First-principles data

WReS2Te2 (Pm) by PBE+D3(BJ) -> net magnetic moment μ 0.02 μB/atom
MnFeNi2 (P4/mmm), (110) surface, 7.4 Å film by GGA-PBEsol -> net magnetic moment μ 1.99 μB/atom
layered perovskite O4Sr2V, (0 0 1) surface plane, 6.3 Å film by r²SCAN -> net magnetic moment μ 0.14 μB/atom
CoPd (#166) by optB86b-vdW -> net magnetic moment μ 1.09 μB/atom; vs experimental value: CoPd (phase not stated): saturation moment per atom = 1.16 μB
Cr3Se4 (#12), (0 0 1) surface plane, 16.8 Å film by DFT-LDA -> net magnetic moment μ 1.35 μB/atom
FeNi (#187) by GGA-PBE -> net magnetic moment μ 1.57 μB/atom; vs experimental value: FeNi (alloy, Fm-3m): saturation moment per atom = 1.64 μB (magnetic induction)
Al2GaO6Ti (#146) by optB88-vdW -> net magnetic moment μ 0.10 μB/atom
O4TiV (#31), (0 1 0) surface plane, 7.4 Å film by r²SCAN -> net magnetic moment μ 0.17 μB/atom
MnO4V, (100) surface slab, about 10 Å thick ({110} on the underlying tetragonal axes) by GGA-PBE -> net magnetic moment μ 0.66 μB/atom
Cl6CrTi (#146), two-dimensional crystal, 2 layers by DFT-LDA -> net magnetic moment μ 0.50 μB/atom
rutile VO2 (P42/mnm), (001) surface, 7.0 Å film by revPBE -> net magnetic moment μ 0.20 μB/atom
Co3Fe (#15) by GGA-PBEsol -> net magnetic moment μ 1.81 μB/atom